DFT results

LDA predicts that B33 PtHf has a calculated band gap of 0.00 eV.
HSE06+D3(BJ) gives Bi3SbTe4Br4 (Cm, no. 8) a formation energy of -0.53 eV per atom.
r2SCAN predicts that GaBi (gallium bismide) (Fm-3m, no. 225) has a density of 8.865 g/cm³, a mean distance to the nearest neighbour of 2.966 Å, a lattice constant a of 5.933 Å and a mean distance from the Bi site to its 6 nearest neighbours of 2.966 Å.
GFN1-xTB (tight binding) predicts that r-boron nitride (R3m, no. 160) (uniaxially strained by -2% along [11-20]) has a calculated smallest direct gap of 4.069 eV. Experimentally, BN (hexagonal (h-BN), P63/mmc) has a smallest direct gap of 6.45 eV (film, doped, 300 K, photocurrent excitation spectroscopy).
PBEsol predicts that PtCoF6 (R-3, no. 148) (biaxial ε_∥ = +0.8%, (10-10) plane) has a volume of 12.5 Å³ per atom. When unstrained PtCoF6 (R-3) is measured, the volume is 12.46 Å³/atom (diffraction).
r2SCAN predicts that Li2PbF6 (lithium hexafluoroplumbate(IV)) (P-31m, no. 162) has a formation energy of -2.64 eV per atom.
r2SCAN gives ZrNbSi2Sb2 (P4mm) a volume of 19.3 Å³ per atom.
PBEsol gives ZrBi2CaO6 (R-3, no. 148) a density of 7.101 g/cm³, a mean distance to the nearest neighbour of 2.176 Å, a lattice constant a of 6.017 Å, a lattice constant c of 14.44 Å and a mean distance from the Bi site to its 3 nearest neighbours of 2.341 Å.